formula; space group; case; observed; theory; remark; ω_max(Γ) [cm-1]
O3-NaCoO2; R-3m; at 7.5 GPa; NaCoO2 (R-3m) at ambient pressure: highest zone-centre phonon 586 cm⁻¹ (powder, Raman scattering); PBEsol; without LO-TO splitting; 603
GaAl3N4; P-4m2; -; -; PBEsol; without LO-TO splitting; 812
galena (PbS); -; at 2 gigapascals; PbS (Fm-3m) at ambient pressure: highest zone-centre phonon 65 cm⁻¹ (at 300 K); PBEsol; without LO-TO splitting; 92
Al3PAsSb; Imm2; -; -; PBEsol; without LO-TO splitting; 400
hexagonal close-packed Ag; -; -; -; EAM (force field); without LO-TO splitting; 166
B2 RuGa; Pm-3m; +1% biaxial strain in the (110) plane; -; PET-MAD-S 1.6 (machine-learned potential); without LO-TO splitting; 217
GaBP2; P3m1; -; -; PBEsol; without LO-TO splitting; 708
PtCu3; Pm-3m; -; -; PBEsol; without LO-TO splitting; 240
NaYSe2; R-3m; -; -; PBEsol; without LO-TO splitting; 218
CuZnN; F-43m; -; -; PBEsol; without LO-TO splitting; 197
Heusler ScPd2Sn; Fm-3m; -; -; PBEsol; without LO-TO splitting; 212
Sr2AsBr; R-3m; -; -; PBEsol; without LO-TO splitting; 158
TaNb2; Fd-3m; at the lattice parameters of TaV2; -; PBEsol; without LO-TO splitting; 488
PbTa2O6; P-31m; -; -; LDA; without LO-TO splitting; 767
TaIr2Al; P4/mmm; -; -; r2SCAN; without LO-TO splitting; 364
AuCuAl; F-43m; -; -; PBEsol; without LO-TO splitting; 248
hexagonal Li3Sb; P63/mmc; -; -; PBEsol; without LO-TO splitting; 424
Ru2GeSi; P4/mmm; -; -; r2SCAN; without LO-TO splitting; 403
fluorite-type SrCl2; Fm-3m; -; -; LDA; without LO-TO splitting; 191
zinc-blende ZnSe; -; (001)-plane biaxial strain: +2.4%; unstrained ZnSe (zincblende, F-43m): highest zone-centre phonon 207 cm⁻¹ (Raman scattering); PET-MAD-S 1.6 (machine-learned potential); without LO-TO splitting; 202
SrAg2Si2; I4/mmm; -; -; PET-OMAD-S (machine-learned potential); without LO-TO splitting; 411
half-Heusler TaFeSb; F-43m; -; -; PBEsol; without LO-TO splitting; 278
AlB2-type ScB2; -; -; -; PBEsol; "doubtful; without LO-TO splitting"; 768
ScInN2; P4/mmm; -; -; PBEsol; without LO-TO splitting; 507